DFT results

| Formula | Symmetry | System | experiment | Method | Remark | Calculated E$_{gap}$ [eV] |
|---|---|---|---|---|---|---|
| trigonal indium(I) sulfide | P31m | (10$\bar{1}$0) face, thickness t = 17.1 Å | - | r²SCAN | - | 0.22 |
| chalcopyrite cadmium silicon arsenide | - | - | band gap 1.51 eV (chalcopyrite) | HSE | - | 1.54 |
| rhombohedral intermetallic Hf$_{3}$Ta$_{3}$Zr$_{2}$V | R3 | - | - | PBEsol+DMFT | - | 0.00 |
| orthorhombic intermetallic La$_{2}$Ni$_{2}$Ga | Cmmm | (100) face, thickness t = 3.9 Å | - | optB88-vdW | - | 0.00 |
| orthorhombic YB$_{2}$C | Pbam | (100) face, thickness t = 10.0 Å | - | r²SCAN | - | 0.00 |
| cubic intermetallic Ta$_{2}$VFe | Fm$\bar{3}$m | (110) face, thickness t = 8.7 Å | - | HSE | - | 0.00 |
| trigonal CsK$_{2}$At$_{3}$ | P$\bar{3}$m1 | (11$\bar{2}$0) face, thickness t = 10.4 Å | - | MS-PBEl | - | 3.43 |
| rhombohedral SnGe$_{4}$Se$_{4}$Te | R3m | - | - | LAK | - | 0.38 |
| YSi2 | - | (10-11) film, about 8 Å thick | - | HSE | - | 0.00 |
| orthorhombic strontium platinum telluride (SrPtTe) | Cmcm | - | - | HSE | - | 0.00 |
| tetragonal cadmium zinc telluride (Cd$_{3}$Zn$_{2}$Te$_{5}$) | I$\bar{4}$m2 | (100) face, thickness t = 4.5 Å | Zn0.40Cd0.60Te (alloy, F-43m): band gap 1.84 eV (film, 4.5 K, exciton photoluminescence plus binding energy) | HISS | - | 3.09 |
| Pb3SnS4 | R-3m | (10-10) surface, 6.0 Å film | - | HSE | doubtful | 0.51 |